Computed values

PBE+U predicts that the barium lanthanum chromium oxide Ba3LaCrO6 [R-3c] has a largest single-site spin moment (m_max) of 2.930 μ_B.

LDA predicts that NiSnNb2O8 [C2/m] (on the lattice of NiSnV2O8) has a largest single-site spin moment (m_max) of 1.471 μ_B.

mBJ gives gamma-HMnO2 [P21/c] (+2.25% shear strain between [100] and [010]) a largest single-site spin moment (m_max) of 3.594 μ_B.

WC predicts that cadmium chromium selenide spinel (uniaxial ε_[111] = +2%, ε_⊥ = 0) has a largest single-site spin moment (m_max) of 3.272 μ_B.

HSE06 gives thortveitite-type manganese pyrophosphate (ε_biax = -0.5% in the (100) plane) a largest single-site spin moment (m_max) of 4.595 μ_B.

PBE+U gives MnSbPO5 [C2/m] a largest single-site spin moment (m_max) of 4.670 μ_B.

PBE gives the copper chromium titanium sulfide CuCrTiS4 [Ima2] a largest single-site spin moment (m_max) of 2.687 μ_B.

LDA gives FeBr3 (iron(III) bromide) [R-3] a largest single-site spin moment (m_max) of 3.672 μ_B. As measured, FeBr3 (R-3) has an ordered moment of 4.9 μB (single crystal, for Fe, 4.8 K, single-crystal neutron diffraction).